crystal  space group  system  functional  remark  result  observed
rhombohedral AlZn3GaSe6  R3m, No. 160  -  PET-OMAD-S+D3(BJ) (machine-learned potential)  -  elastic constant C44 19.05 GPa; Poisson's ratio (Hill average) 0.331  -
hexagonal TiSi2C3  P63mc, No. 186  +2% strain applied along the [0001] axis  PBEsol  -  volume 11.3 Å³/atom  -
hexagonal BaRuTe  P-6m2, No. 187  -  N12  -  volume 27.9 Å³/atom  -
CaAl2Si2O8  P-3  -  PBEsol  -  mean electronic relative permittivity 2.690; long-wavelength refractive index (mean over directions) 1.640; birefringence (extraordinary less ordinary index) 0.008  CaAl2Si2O8 (anorthite, P-1): refractive index = 1.59 (at 589 nm, average index), size of the birefringence = 0.013 (single crystal, at 589 nm)
triclinic Ag2TaNb5O16  P1, No. 1  -  SevenNet-0 (machine-learned potential)  -  energy of formation -2.31 eV/atom  -
PtZn2  P-3m1  -  HSE06  -  volume 14.9 Å³/atom  -
CdZnSeTe  Pmm2  -  PBEsol  -  volume 28.0 Å³/atom  -
CoPd3  Pm-3m  -  PBEsol  -  density of states within about 0.2 eV of the Fermi level 1.569 states/eV per atom; spin polarisation near the Fermi level -65.03 %; largest spin moment on one atom 2.079 μB  CoPd3 (phase not stated): ordered moment = 2 μB (for Co, neutron diffraction)
tetragonal Ni2AuGa  P4/mmm, No. 123  (001) biaxial strain, ε = +1.2%  WC  -  density of states within about 0.2 eV of the Fermi level 0.433 states/eV per atom; mean Fermi velocity 2.320 10⁵ m/s; energy relative to the unstrained cell 1.831 meV/atom; mean in-plane stress, positive in tension 2.030 GPa  -
Ti3PtB4  Pmmm  -  optPBE-vdW  -  energy of formation -0.98 eV/atom  -
zinc-blende ZnSe  F-43m  -2% biaxial strain in the (110) plane  PBEsol  -  lowest optical phonon at the zone centre (negative if imaginary) 215.1 cm⁻¹; mean lattice thermal conductivity at 300 K 20.09 W/(m K); mean lattice thermal conductivity at 300 K with a single isotope of each element 21.23 W/(m K)  unstrained ZnSe (F-43m): thermal conductivity = 18 W/(m K) (300 K, CVD material)
tetragonal RhAu2Zn3  P4/mmm, No. 123  constrained to the RhNi2Zn3 lattice  HSE06  -  density of states within about 0.2 eV of the Fermi level 0.220 states/eV per atom  -
chalcopyrite MgSiAs2  I-42d  +0.8% biaxial strain in the (100) plane  HSE06  -  computed smallest direct gap 1.892 eV  unstrained MgSiAs2 (I-42d): band gap = 1.83 eV
orthorhombic Fr2NaTl3Cl6  Amm2, No. 38  -  HISS+SOC  -  computed smallest direct gap 3.844 eV  -
AuGeTaO5  C2/c  -  r2SCAN+D3(BJ)-ATM  -  computed band gap 1.70 eV  -
tetragonal Na3Pd  I4/mmm, No. 139  -  MACE-MPA-0 (machine-learned potential)  -  volume 23.2 Å³/atom  -
orthorhombic La2GaSi3  Pmm2, No. 25  -  r2SCAN  -  energy of formation -0.73 eV/atom  -
rhombohedral InHCl2  R-3m, No. 166  -  BEEF-vdW  -  energy of formation -0.72 eV/atom  -
LiLaTe2  P3m1  -  TM  doubtful: the cell isn't fully relaxed  hole mass (harmonic mean over directions) 0.557 m_e  -
cubic MgAuGa  F-43m, No. 216  -  r2SCAN  -  density of states within about 0.2 eV of the Fermi level 0.373 states/eV per atom; mean Fermi velocity 10.69 10⁵ m/s  -
rhombohedral ordered Sn0.8Ge0.2Se  R-3m, No. 166  -  optB88-vdW  without LO-TO splitting  top optical phonon 157 cm-1  -
tetragonal Ti3Au  I4/mmm, No. 139  -  LDA  -  density of states within about 0.2 eV of the Fermi level 1.443 states/eV per atom  -
hexagonal YIr3B2  P6/mmm, No. 191  -  HSE06  without LO-TO splitting  top optical phonon 643 cm-1  -
rhombohedral SnZnTe2  R3m, No. 160  -  PBEsol on HSE06 bands + spin-orbit coupling  -  electron mobility at 300 K (mean over directions) 181.8 cm²/(V s); electron mobility at 300 K (in the basal plane) 195.9 cm²/(V s); electron mobility at 300 K (along c) 153.5 cm²/(V s); hole mobility at 300 K (mean over directions) 601.1 cm²/(V s); hole mobility at 300 K (in the basal plane) 412.6 cm²/(V s); hole mobility at 300 K (along c) 978.2 cm²/(V s)  -